Simulation summary

According to r2SCAN, cubic SiP2O7 [Pa-3, #205] has a bulk modulus of 138 GPa.
According to r2SCAN+rVV10, Ca6MnBi3N2 [I4/mmm, #139] has a bulk modulus of 55 GPa.
At the r2SCAN level, V9TlSn2 [P-3c1, #165] shows a bulk modulus of 114 GPa.
According to PBEsol, Ti6NbGa [Amm2, #38] has a bulk modulus of 125 GPa.
At the r2SCAN+U level, CsFe3Mo2O11 [P321, #150] shows a bulk modulus of 32 GPa.
According to r2SCAN, Sc4FeSe [Pnma] has a bulk modulus of 58 GPa.
At the r2SCAN+rVV10 level, tetragonal YPO4 shows a bulk modulus of 156 GPa. Measurements on it find a bulk modulus of 149 GPa (zircon, 300 K, synchrotron powder XRD).
At the r2SCAN level, alpha-Bi2O3 [P21/c, #14] shows a bulk modulus of 54 GPa. In experiments on it, the bulk modulus is 85.4 GPa (alpha, monoclinic, powder, 300 K, high-pressure synchrotron XRD).